Calculated properties

## monoclinic Pd3AsSe(001) surface (space group #12), 12.8 Å film
OFR2 results
remark: doubtful: it includes the strain energy of another functional's geometry
E_surf: 0.5 J/m²

## tetragonal Ti3IrCo2(110) surface (space group #123), 8.3 Å film
r2SCAN results
remark: doubtful
electronic density of states near the Fermi level (within about 0.2 eV): 0.561 states/eV per atom
spin polarization around the Fermi energy: 22.51 %
largest on-site spin moment: 1.353 μB

## tetragonal La2InSi2 (space group #127), neutral lanthanum antisite on the indium site, 30-atom cell
PBEsol results
electronic density of states near the Fermi level (within about 0.4 eV): 0.513 states/eV per atom

## trigonal Si3GeSn2 (space group #156)
LDA results
electronic density of states near the Fermi level (within about 0.4 eV): 0.180 states/eV per atom

## hexagonal Ti4SbN2S(11-20) surface (space group #187), 7.9 Å film
HSEsol results
remark: doubtful: it includes the strain energy of another functional's geometry
E_surf: 1.8 J/m²

## monoclinic arsenic triselenide (As2Se3) (space group #12)
PET-OMat-S+D3(BJ) (machine-learned potential) results
atomic volume: 23 Å3/atom
observed: volume = 23.13 Å³/atom (diffraction)

## Mn2Co3Al (space group Cmmm), (010) surface, 11.9 Å film
PBEsol results
magnetization M: 1.4 Bohr magnetons per atom

## trigonal CdZn3Se2Te2(11-20) surface (space group #156), 4.2 Å film
r²SCAN+D3(BJ)-ATM results
electron affinity (EA): 3.0 eV